We ran DFT (PBE) on SnPtTe4 in P2/m (-2.4% uniaxial strain along [010]) and found that its atomic volume is 29.4 Å3/atom.
When Ni₂CoHfSi₄ in Pm (P = 20 GPa) is calculated with DFT (PBEsol), the first-shell Si bond distance (max.) is 2.688 Å and the volumetric change is -9.984 %.
We ran DFT (PBE) on HfTi₂Sr₃O₉ in P4/mmm (ε_biax = +2.25% in the (001) plane) and found that its strain perpendicular to the (001) plane is -1.102 %.
When Ir3Ge7-type molybdenum antimonide (+1% uniaxial deformation along [111]) is calculated with DFT (PBEsol), the D(E) averaged from about 0.4 eV below to about 0.4 eV above EF is 0.839 states/eV per atom, the strain energy Es is 1.134 meV per atom and the uniaxial stress (tension positive) is 1.724 GPa.
We ran DFT (PBEsol) on W₂Ta₃C₃Si₂ in R3m and found that its atomic volume is 12.9 Å3/atom.
We ran rev-vdW-DF2 on ZnC₂S₄ in P2₁/c and found that its D(E) averaged from about 0.4 eV below to about 0.4 eV above EF is 0.275 states/eV per atom.
We ran r2SCAN meta-GGA on Al₃GaN₄ in Cm (ordered Cm structure) and found that its volumetric mass density is 4.029 g/cm3 and its mean nearest-neighbour distance is 1.894 Å.
When Pb₃P₂As₄I₄ in P3m1 is calculated with AM05 (remark: doubtful: the average over energy may be far from the value at the Fermi level itself, and can even change the other way), the D(E) averaged from about 0.4 eV below to about 0.4 eV above EF is 0.610 states/eV per atom.
We ran PW91 on NiTi₃Si₄ in Pm (ε_biax = +2% in the (001) plane) and found that its D(E) averaged from about 0.2 eV below to about 0.2 eV above EF is 0.496 states/eV per atom.
When sphalerite (zinc sulfide) ((001) biaxial strain, ε∥ = +3%, ε⊥ = 0) is calculated with Stillinger-Weber (force field), the strain energy Es is 16.63 meV per atom and the average in-plane stress (σxx + σyy)/2 (tensile > 0) is 4.348 GPa.
We ran rev-vdW-DF2 on HfTiO4 in P21/m and found that its calculated Eg^dir is 2.941 eV.
When Cu2InScO4 in P-3m1 (+1.5% biaxial strain in the (11-20) plane, other dimensions held) is calculated with DFT (PBE), the mean nearest-neighbour distance is 1.950 Å, the smallest first-neighbour distance of copper is 1.863 Å and the first-shell Cu bond distance (max.) is 1.882 Å.
When ScBN₂ in Cm (ε_biax = -1% in the (001) plane) is calculated with DFT (PBE), the strain energy Es is 1.898 meV per atom and the average in-plane stress (σxx + σyy)/2 (tensile > 0) is -2.920 GPa.
When PdMnOSe in Cm is calculated with DFT-LDA, the volumetric mass density is 7.778 g/cm3, the mean nearest-neighbour distance is 2.050 Å, the a-axis lattice constant is 5.182 Å, the unit cell dimension b is 3.083 Å, the unit cell dimension c is 7.075 Å and the angle between the a and c axes of the conventional cell is 104.4 °.
We ran SCAN on AuAlMo2O8 in P2 and found that its calculated Eg^dir is 0.611 eV.
We ran rSCAN on MoN in P-6m2 (on the lattice of NbN) and found that its D(E) averaged from about 0.2 eV below to about 0.2 eV above EF is 0.609 states/eV per atom and its mean Fermi velocity ⟨vF⟩ is 5.670 10⁵ m/s.
When ReZrS₂Te₂ in P-6m2 (P = 1 GPa) is calculated with r2SCAN+rVV10, the atomic volume is 22.5 Å3/atom.
We ran PBE+U on Na5Mn6O12 in P1 and found that its atomic volume is 11.6 Å3/atom.
When InAl₃P₄ in P-43m (+1% [001] uniaxial strain, lateral dimensions fixed) is calculated with DFT (PBEsol), the lowest ω_opt(Γ) (< 0 if imaginary) is 92.80 1/cm.
We ran PET-OMat-S+D3(BJ) (machine-learned potential) on ZnCdS₂ in P3m1 (ε_biax = -2.4% in the (0001) plane) and found that its strain energy Es is 9.192 meV per atom and its average in-plane stress (σxx + σyy)/2 (tensile > 0) is -2.841 GPa.
We ran HSE06@PBE on SnHfS₂Se₂ in P3m1 (ε_biax = -3% in the (0001) plane) and found that its calculated Eg^dir is 1.851 eV.
When AlGa₃As₄ in P3m1 (+1.2% uniaxial deformation along [0001]) is calculated with GFN1-xTB (tight binding) (remark: without LO-TO splitting), the top zone-centre optical mode is 320 1/cm.
We ran GFN1-xTB (tight binding) on GeSi₂ in P-3m1 and found that its atomic volume is 22.7 Å3/atom.
When niobium phosphide in I4₁md (P = 6 GPa) is calculated with DFT (PBE), the calculated band gap is 0.00 eV. As measured, NbP (I41md) at ambient pressure has a band gap of 0 eV (a metal, no gap).
When a 2D sheet of MoWSe₄ (-0.5% equibiaxial in-plane strain) is calculated with GFN1-xTB (tight binding), the orientationally averaged effective hole mass (harmonic average) is 0.966 mₑ, the strain energy Es is 0.525 meV per atom and the mean normal membrane stress (tension positive) is -0.540 N/m.
We ran DFT (PBEsol) on cobalt aluminate in Fd-3m (constrained to the CoNi₂O₄ lattice) and found that its magnetic moment per atom is 0.43 μB per atom.
When WZrHf₂C₄ in C2/m is calculated with DFT (PBE), the mean bond length between the W site and its 6 nearest neighbours is 2.237 Å.
We ran DFT (PBEsol) on Ir₂RuSc₃P₃ in Amm2 (ε_biax = +2% in the (010) plane) and found that its calculated band gap is 0.00 eV.
When magnesium silicon nitride in P3m1 is calculated with PET-OMAD-S (machine-learned potential), the formation enthalpy is -0.96 eV/atom.
When CaLaC12 in P4/mmm is calculated with rev-vdW-DF2, the formation enthalpy is 1.47 eV/atom.
When tetragonal ZrOS in P4/nmm (+1.5% biaxial strain in the (001) plane) is calculated with DFT (PBEsol), the CBM effective mass is 0.43 mₑ.
When SnSiC₂ in P6₃mc (-0.5% uniaxial deformation along [0001]) is calculated with SCAN (remark: doubtful: it includes the strain energy of another functional's geometry), the strain energy Es is -0.743 meV per atom.